NaLiTa2O6 (space group R32) by PET-OMat-S (machine-learned potential) → volume per atom 11.6 Å3/atom
tetragonal ordered Cd$_{0.5}$Hg$_{0.5}$O (space group P4/mmm), uniaxial [100] strain of +1.5% by DFT (PBE) → calculated bandgap 0.00 eV
monoclinic ordered Ge$_{0.75}$Si$_{0.25}$O$_2$ (space group P2/m), (100) biaxial strain, ε$_∥$ = +2%, ε$_⊥$ = 0 by HSE06@PBE → calculated smallest valence-to-conduction band gap at the same k-point 3.615 eV
monoclinic W$_2$Mo$_2$SeTe$_7$ (space group Pm), uniaxial [010] strain of -0.5% by rev-vdW-DF2 → maximum first-shell Mo–neighbour separation r$_{max}$ 2.747 Å, average lateral strain 0.100 %
CdSbSnBr (space group Pmmn), -0.75% uniaxial strain along [010] by DFT (r2SCAN) → D(E) averaged from about 0.2 eV below to about 0.2 eV above E$_F$ 0.243 states/eV per atom
gray antimony (Sb), uniaxial [0001] strain of -1.2% by DFT (PBE) (remark: doubtful: the k-mesh, or the interpolation on it, may be too coarse) → D(E) averaged from about 0.2 eV below to about 0.2 eV above E$_F$ 0.059 states/eV per atom
hexagonal ordered MnSe$_{0.25}$Te$_{0.75}$ (space group P$\bar{6}$m2) by MACE-MPA-0 (machine-learned potential) → ΔH$_f$ -0.20 eV/atom
Mn5FeSn2 (space group Amm2), on the lattice of Mn5FeGe2 by DFT (r2SCAN) → D(E) averaged from about 0.2 eV below to about 0.2 eV above E$_F$ 0.693 states/eV per atom, spin polarisation in the vicinity of the Fermi level -30.93 %, maximum local spin moment 3.346 Bohr magnetons
hexagonal Zn$_2$AsI (space group P$\bar{6}$m2), under an applied pressure of 0.5 GPa by DFT (PBE) → DOS(E$_F$) 0.200 states/eV per atom, Fermi velocity averaged over the Fermi surface 5.455 10⁵ m/s
rock-salt lithium chloride (space group Fm$\bar{3}$m) by HSE06@PBE → calculated smallest valence-to-conduction band gap at the same k-point 7.801 eV [experiment: band gap 9.5 eV (NaCl structure, approximate value)]
rhombohedral cadmium tin diphosphide (space group R3m), uniaxial [1$\bar{1}$00] strain of -0.8% by DFT (PBEsol) → a-axis lattice constant 4.147 Å, c-axis lattice parameter 20.23 Å, density 4.815 g/cm^3, average nearest-neighbour interatomic distance 2.497 Å, shortest Cd–X distance (X in the first shell) 2.483 Å, maximum first-shell Cd–neighbour separation r$_{max}$ 2.625 Å [experiment: unstrained CdSnP2 (chalcopyrite, I-42d): density 4.853 g/cm³ (X-ray)]
Bi2Te3 (space group R-3m) by PBE+D3(BJ) → volume per atom 33.7 Å3/atom [experiment: volume 33.87 Å³/atom (diffraction)]
zinc-blende indium(III) phosphide (space group F$\bar{4}$3m), (001) biaxial strain, ε$_∥$ = -4.5%, ε$_⊥$ = 0 by SevenNet-0 (machine-learned potential) (remark: without LO-TO splitting) → highest Γ-point phonon frequency 297 cm^-1 [experiment: unstrained InP (zinc blende (B3), F-43m): highest zone-centre phonon 306.9 cm⁻¹ (confocal micro-Raman)]
rhombohedral nickel(IV) oxide (space group R$\bar{3}$m), (0001)-plane biaxial strain: +2.4% by mBJ → calculated smallest valence-to-conduction band gap at the same k-point 2.062 eV
tetradymite-type Sb$_2$SeTe$_2$, (0001)-plane biaxial strain: +0.75% by MACE-MPA-0+D3(BJ) (machine-learned potential) → lowest Γ-point phonon frequency excluding acoustic modes (imaginary reported as negative) 53.59 cm^-1
Al2SeS (space group P-6m2), at 2 GPa by PBE0@PBE → calculated bandgap 2.41 eV
hexagonal Zr$_4$AlN$_3$ (space group P6$_3$/mmc) by DFT (PBEsol) → a-axis lattice constant 3.217 Å, c-axis lattice parameter 24.88 Å, density 6.465 g/cm^3, average nearest-neighbour interatomic distance 2.346 Å, shortest Zr–X distance (X in the first shell) 2.246 Å, maximum first-shell Zr–neighbour separation r$_{max}$ 2.298 Å
monoclinic heptascandium decachloride (space group C2/m), (001) biaxial strain, ε$_∥$ = -1.5%, ε$_⊥$ = 0 by DFT (r2SCAN) → D(E) averaged from about 0.4 eV below to about 0.4 eV above E$_F$ 0.442 states/eV per atom
TiSi2O6 (space group C222), P2 order with 33% unlike pairs by rigid-ion Morse (force field) → volume per atom 15.4 Å3/atom
hexagonal NaGaS$_2$ (space group P$\bar{6}$m2), same cell size and shape as InGaS$_2$ by PBE+D3(BJ) → D(E) averaged from about 0.2 eV below to about 0.2 eV above E$_F$ 0.648 states/eV per atom
tetragonal CoRuGeSi (space group P4mm), (110)-plane biaxial strain: -2% by DFT (LDA) → volume per atom 12.1 Å3/atom
tetragonal ordered ZnS$_{0.6}$Te$_{0.4}$ (space group I4/mmm) by PET-OMat-S (machine-learned potential) → ΔH$_f$ -0.33 eV/atom
chromium(III) bromide, nanosheet by DFT (r2SCAN) → lowest Γ-point phonon frequency excluding acoustic modes (imaginary reported as negative) 68.91 cm^-1
rhombohedral HfSnO$_4$ (space group R$\bar{3}$m) by DFT (LDA) → calculated smallest valence-to-conduction band gap at the same k-point 2.610 eV